Simulation summary

rubidium bromide (RbBr) in Pm-3m, no. 221 (biaxially strained by +2% in the (001) plane) was studied in LDA, where its calculated direct band gap equals 4.024 eV. In experiments on unstrained RbBr (Fm-3m), the optical gap is 6.6 eV (lowest absorption peak).